Compound, Symmetry, Functional, Result, observed
NiRuY2Zn, Imm2, r2SCAN, "resistivity × MFP, worst axis 21.2 ×10⁻¹⁶ Ω m²", -
BiCrTaO6, Cmm2, r2SCAN+U, valence-band effective DOS at 300 K 8.1e+19 cm^-3; energy separation to the next valence band of the same spin 0.54 eV; absolute energy difference between the majority- and minority-spin VBMs 0.24 eV, -
Ge5Ti6, Ibam, r2SCAN, formation enthalpy -0.7 eV/atom, "formation enthalpy = -771.1 kJ/mol (powder, 298 K, Knudsen effusion mass spectrometry)"
Ni3Se4Te2, C2/m, r2SCAN, elastic modulus c11 136 GPa; elastic modulus c12 38.5 GPa; elastic modulus c13 42.0 GPa; elastic modulus c22 141 GPa; elastic modulus c23 46.9 GPa; elastic modulus c33 126 GPa, -
Au3InSn3, R-3, r2SCAN, ω_p 4.80 eV; root-mean-square Fermi velocity 7.53 ×10⁵ m/s; bulk resistivity × electron mean free path 17.3 ×10⁻¹⁶ Ω m²; minimum unscreened plasma frequency 4.78 eV; maximum plasma frequency 4.84 eV; resistivity scaling figure of merit ρλ for the best axis 17.1 ×10⁻¹⁶ Ω m², -
ThSi2-type BaGe2, -, r2SCAN, rigidity modulus 22.2 GPa; Young's modulus E 57.0 GPa; ν 0.28; calculated density 5.55 g/cm³; B 43.4 GPa; elastic anisotropy (universal index) 0.71, "density = 5.6 g/cm³ (alpha-ThSi2 type, high-pressure phase, measured density)"
C8H8CuN2O6, P21/c, r2SCAN+rVV10, net magnetic moment μ 0.0 μB per atom, -
ordered Hf0.5Zr1.5C, P-3m1, r2SCAN, formation enthalpy -0.7 eV/atom, -
AlMnO5Pa, C2/c, r2SCAN+U shifted to the HSE06 gap, refractive index n_b at 589 nm 2.21; refractive index at 589 nm at 18° to the c axis 2.24; n(589 nm) at 28° from the a axis 2.29, -
Ba2FeSe3, Pnma, r2SCAN+rVV10, iron electric field gradient (V_zz) -13.9 ×10²¹ V/m²; EFG asymmetry parameter η at the Fe site 0.06, -
CoH2O2, C2/m, r2SCAN+U+rVV10, O–H nearest-neighbor distance 0.96 Å; Co–O nearest-neighbor distance 2.09 Å, -
NiNpO8Pb2, Cmmm, r2SCAN+U, DOS effective mass m_d* of the conduction band 2.6 m_0; 300 K effective density of conduction-band states N_C 1e+20 cm^-3; gap to the next-higher conduction band in the same spin channel 0.03 eV; density of states effective mass of holes 26 m_0; valence-band effective DOS at 300 K 3.3e+21 cm^-3; energy separation to the next valence band of the same spin 0.19 eV, -
FeRhSi, P4/nmm, r2SCAN, "resistivity × MFP, worst axis 105 ×10⁻¹⁶ Ω m²", -
B2CoIr5Sc2, P4/mbm, r2SCAN, average atomic basin volume of scandium from Bader analysis 9.3 Å³; average atomic basin volume of cobalt from Bader analysis 10.2 Å³; average atomic basin volume of iridium from Bader analysis 18.1 Å³; average atomic basin volume of boron from Bader analysis 6.4 Å³, -
LaScAgZn, F-43m, r2SCAN, lanthanum 5d density of states at the Fermi energy per eV per lanthanum atom 1.03; lanthanum 4f density of states at the Fermi energy per eV per lanthanum atom 0.12; scandium 3d density of states at the Fermi energy per eV per scandium atom 1.03; silver 4d density of states at the Fermi energy per eV per silver atom 0.084; zinc 3d density of states at the Fermi energy per eV per zinc atom 0.011, -
CsOS2V2, P4/mmm, r2SCAN, electronic density of states at the Fermi level N(E_F) 0.22 per eV per atom, -
AlIrPtSc, F-43m, r2SCAN, Ir–Al nearest-neighbor distance 2.72 Å; Sc–Ir nearest-neighbor distance 2.72 Å; Sc–Pt nearest-neighbor distance 2.72 Å, -
Ag2BaGa2Mg2, R-3m, r2SCAN, barium 5d density of states at the Fermi energy per eV per barium atom 0.56; silver 4d density of states at the Fermi energy per eV per silver atom 0.079; gallium 4s density of states at the Fermi energy per eV per gallium atom 0.041; gallium 4p density of states at the Fermi energy per eV per gallium atom 1.29, -
MnPd5In4, P4/mmm, r2SCAN, rigidity modulus 34.6 GPa; Young's modulus E 95.6 GPa; ν 0.38; calculated density 10.2 g/cm³; B 134 GPa; elastic anisotropy (universal index) 3.3, -
YCr(BO3)2, R-3, r2SCAN+U, bulk-to-shear modulus ratio 2.25; longitudinal acoustic velocity 8.17 km s⁻¹; transverse speed of sound 4.31 km s⁻¹; average sound velocity 4.82 km s⁻¹; T_D 662 K; minimum phonon thermal conductivity 2.0 W m⁻¹ K⁻¹, -
BiNbSe2, R-3m, r2SCAN, average Bader charge of Bi 0.30 e; average Bader charge of Nb 1.50 e; average Bader charge of Se -0.90 e, -
Mn2SnS4, Cmmm, r2SCAN, DOS effective mass m_d* of the conduction band 0.53 m_0; 300 K effective density of conduction-band states N_C 9.6e+18 cm^-3; gap to the next-higher conduction band in the same spin channel 1.66 eV; hole effective mass m_h* 0.67 m_0; density of states effective mass of holes 0.95 m_0; valence-band effective DOS at 300 K 2.3e+19 cm^-3, -
C6H4Cu2N2S2, Ama2, r2SCAN+rVV10, CBM effective mass 1.50 m_0, -
AtO3Tl, R3m, r2SCAN, thallium electric field gradient (V_zz) -0.021 ×10²¹ V/m²; EFG asymmetry parameter η at the Tl site 0.00; astatine electric field gradient (V_zz) -59.0 ×10²¹ V/m²; EFG asymmetry parameter η at the At site 0.00; oxygen electric field gradient (V_zz) 12.9 ×10²¹ V/m²; EFG asymmetry parameter η at the O site 0.00, -